Simulation summary

formula	symmetry	case	theory	result	experiment
Zn2SnSiAs3P	P1	-	DFT-PBEsol	formation energy -0.18 eV/atom	-
Sc2PdAl6	P-3m1	in the Y2PdAl6 lattice	OFR2	density of states within about 0.2 eV of the Fermi level 0.499 states/eV per atom	-
ZnN6	P2_1/c	-	r2SCAN+D3(BJ)-ATM	theoretical smallest direct gap 4.278 eV	-
Cd5SeTe4	R3m	(0001) biaxial strain, ε = -2%	r2SCAN0	volume 32.7 Å³/atom	-
HfZr2Se3Te3	P31m	-	rVV10	density of states within about 0.4 eV of the Fermi level 0.274 states/eV per atom; shear modulus (Hill average) 19.71 GPa; Young's modulus (Hill average) 48.88 GPa; highest zone-centre vibration of the computed cell 216.6 cm⁻¹; energy of mixing from ZrSeTe and HfSeTe in the P3m1 structure -0.116 meV/atom; Poisson's ratio (Hill average) 0.240	-
zirconium germanate	Cmmm	-	GAM	transverse speed of sound in a polycrystal 4.247 km/s; elastic Debye temperature 622.8 K	-
SnBeSeTe	P63mc	-	rVV10	formation energy -0.28 eV/atom	-
alpha-tungsten diphosphide	-	uniaxial strain ε = -3% along [100]	PET-MAD-S 1.6 (machine-learned potential)	volume 14.5 Å³/atom	unstrained WP2 (C2/m): volume 14.60 Å³/atom (diffraction)